Calculated properties

compound  symmetry  theory  remark  result  lab value
Ir1 O6 Y1 Zr1  P2_1/c  r2SCAN meta-GGA  -  computed band gap 0.21 eV  -
Cu2CrO5  C2/m  r²SCAN+U  the magnetic order is undecided  magnetic moment 0.00 μB/atom  -
C1 O4 Zr1  P-1  r²SCAN+rVV10  -  density 3.72 g/cm³; energy above competing phases 50 meV/atom; cohesive energy 6.72 eV/atom  -
Fe2 K1 Sb2  Cmmm  r2SCAN meta-GGA  -  bulk modulus 28 GPa  -
Ga1 N6 P3  P2_1/c  r²SCAN+rVV10  -  volume 11.5 Å³/atom  -
PbNi2SnO6  R3  r²SCAN+U  -  volume 11.5 Å³/atom  -
Ge1 Mg1 O3  P6_3/mmc  r2SCAN meta-GGA  -  volume 10.4 Å³/atom  Ge1 Mg1 O3 (C2/c): volume 10.88 Å³/atom (293 K, diffraction)
Ag1 In1 Zr1  F-43m  r2SCAN meta-GGA  -  volume 22.6 Å³/atom  -